Ba2(C3O3N3)(OCN) (P-1): calculated and measured properties

Volume
- calculated, HSE06 hybrid DFT: 14.88 Å³/atom
- calculated, r2SCAN meta-GGA: 13.75 Å³/atom
- measured: 13.70 Å³/atom (293 K, diffraction)